Simulation summary

monoclinic ordered Cd₀.₂Zn₀.₈S (space group Cm, No. 8)
functional: HSE
theoretical largest gap near E_F: 2.910 eV
theoretical E_gap (HOMO-LUMO): 2.910 eV
measured: Cd0.2Zn0.8S (alloy, F-43m): band gap = 3.25 eV (film, 190 nm, optical absorption)

orthorhombic BiYLa₃Sb₃ (space group Amm2, No. 38)
functional: r²SCAN
theoretical electronic band gap: 0.00 eV